Calculated properties

compound  space group  theory  volume per atom [Å3/atom]  measured
Cs3YBiSb  Pmmm  r²SCAN  53.6  -
CoZnS2  Pmc2_1, no. 26  r²SCAN  18.9  -
VNbO4  I4_1md, no. 109  r2SCAN+U+rVV10  11.0  -
CdSc3C  Pm-3m, no. 221  r²SCAN  18.9  -
HgCd3As2I3  Pbca  HSE06  32.4  -
Mn2SrO3  Immm, no. 71  r2SCAN+U  13.1  -
Os2Th  P6_3/mmc, no. 194  r²SCAN  19.0  Os2Th (Fd-3m): volume = 19.04 Å³/atom (diffraction)
SnCu4  R-3m, no. 166  r2SCAN+rVV10  13.3  -
Au6Sc5LuSb8  P1, no. 1  r2SCAN+rVV10  22.2  -
Ir8MgSc4Lu3  Pm-3m, no. 221  r²SCAN  17.1  -
ZrGa2MgN4  Pc, no. 7  r²SCAN  12.7  -
wurtzite-derived MnGeN2  -  r²SCAN  11.8  -
Be4Co3Fe  Im-3m, no. 229  r²SCAN  8.8  -
hexagonal Sb2Te  -  r2SCAN+rVV10  31.8  -
Ru3HfScDy  P4mm, no. 99  PBEsol  17.0  -
GaSbO4  Cmmm, no. 65  r²SCAN  10.8  -
AlHCl2  Immm, no. 71  r2SCAN+rVV10  17.2  -
BeAlSiO3N  P21/m  PBEsol  10.0  -
VNbB2C  R3m, no. 160  PBEsol  9.0  -
Zn4BeO5  P21  r²SCAN  10.6  -
CuGe2BP4  I-42m, no. 121  HSE06+D3  16.3  -
Hg2Ag2AsI3  P-4m2, no. 115  r²SCAN  35.0  -
IrOs4Re2  P6_3/mmc, no. 194  r²SCAN  14.2  -
Sn2Ti5Cu7Na14O28  P2/m, no. 10  r2SCAN+U  11.0  -